Computed values

[rev-vdW-DF2] Hf3S4Se2 (P-3m1), +1% biaxial strain in the (0001) plane: atomic volume = 23.3 Å3/atom
[DFT-PBE] GeSi13 (R3m), -3% uniaxial strain along [1-100]: atomic volume = 20.3 Å3/atom
[DFT (r2SCAN)] GeSb2Se2Te2 (I-4m2): atomic volume = 28.5 Å3/atom
[DFT-PBE] K2AuAs (Cmcm): atomic volume = 30.5 Å3/atom
[DFT-PBEsol] FePt3 (P4/mmm), -0.8% uniaxial strain along [001]: atomic volume = 14.3 Å3/atom; vs experiment: unstrained FePt3 (Pm-3m): volume 14.42 Å³/atom (diffraction)
[MACE-MPA-0 (machine-learned potential)] YInSi2O7 (C2): atomic volume = 12.9 Å3/atom
[MACE-MPA-0 (machine-learned potential)] Be12Ti (I4/mmm): atomic volume = 8.5 Å3/atom
[DFT (r2SCAN)] Pb2HfTiO6 (Fm-3m), +2% biaxial strain in the (001) plane: atomic volume = 13.4 Å3/atom
[PET-MAD-S 1.6 (machine-learned potential)] ordered Ga0.5Al0.5P (P3m1): atomic volume = 20.4 Å3/atom
[DFT-PBE] SrZn2 (Fd-3m): atomic volume = 23.2 Å3/atom; vs experiment: SrZn2 (Imma): volume 24.28 Å³/atom (diffraction)
[DFT (r2SCAN)] ordered Ga0.25Al0.75Sb (Cc): atomic volume = 29.4 Å3/atom
[DFT-PBE] A15 Nb3Ge (Pm-3n): atomic volume = 17.2 Å3/atom; vs experiment: volume 17.25 Å³/atom (diffraction)
[PET-MAD-S 1.6 (machine-learned potential)] HfReS2Te2 (Imm2), -1% biaxial strain in the (001) plane: atomic volume = 24.3 Å3/atom
[DFT-PBEsol] orthorhombic perovskite LaScO3, +3% uniaxial strain along [001]: atomic volume = 13.2 Å3/atom; vs experiment: unstrained LaScO3 (Pnma): volume 13.31 Å³/atom (diffraction)
[DFT-PBE] IrRu7Ge2Si6 (Pm): atomic volume = 14.0 Å3/atom
[PET-OMat-S (machine-learned potential)] ordered Sn0.75Si0.25 (P3m1): atomic volume = 32.3 Å3/atom
[DFT-PBEsol] Hf2CN (P4/mmm), -0.8% biaxial strain in the (001) plane: atomic volume = 11.6 Å3/atom
[GFN1-xTB (tight binding)] Bi2Te3 (R-3m): atomic volume = 30.2 Å3/atom; vs experiment: volume 33.87 Å³/atom (diffraction)
[MACE-MPA-0 (machine-learned potential)] CuZr (Pm-3m): atomic volume = 17.5 Å3/atom
[PBE+U] Li2Mn3GaO8 (P2/c): atomic volume = 10.4 Å3/atom
[DFT-PBE] Mn21Al2B6 (Fm-3m): atomic volume = 10.2 Å3/atom
[DFT-PBEsol] TaVN2 (P-6): atomic volume = 10.3 Å3/atom
[DFT-PBE] cubic K2SiF6 (Fm-3m), +1.6% uniaxial strain along [001]: atomic volume = 15.8 Å3/atom; vs experiment: unstrained K2SiF6 (Fm-3m): volume 14.99 Å³/atom (diffraction)
[DFT-PBEsol] B2 RuAl (Pm-3m): atomic volume = 13.2 Å3/atom; vs experiment: volume 13.39 Å³/atom (diffraction)